Calculated properties

Formula & Symmetry & System & Theory & Remark & Average volume per atom [Å3/atom] & measured \\
\hline
Ti$_3$NiS$_6$ & No. 148 & +3% uniaxial strain along [1-100] & r²SCAN & - & 17.2 & unstrained Ti3NiS6 (R-3): volume 16.95 Å³/atom (diffraction) \\
RuAl$_2$ & No. 139 & - & SCAN & - & 13.5 & - \\
BiTl2FeO6 & R3 & - & HSE & not the ground state & 13.6 & - \\
SrTa$_2$O$_6$ & No. 12 & +0.5% biaxial strain in the (100) plane & r²SCAN & - & 14.9 & unstrained SrTa2O6 (Pnma): volume 13.12 Å³/atom (diffraction) \\
InGaAlP$_3$ & No. 156 & - & r²SCAN & - & 22.1 & - \\
NaSbS2 & P4/mmm & - & WC & - & 21.1 & NaSbS2 (P-1): volume 23.95 Å³/atom (diffraction) \\
NaAgBaFeV$_2$O$_8$ & No. 156 & - & PET-OMAD-S (machine-learned potential) & - & 12.7 & - \\
ordered PtSn$_{0.5}$Ge$_{0.5}$Se & No. 4 & -3% biaxial strain in the (001) plane & HSE & - & 18.7 & - \\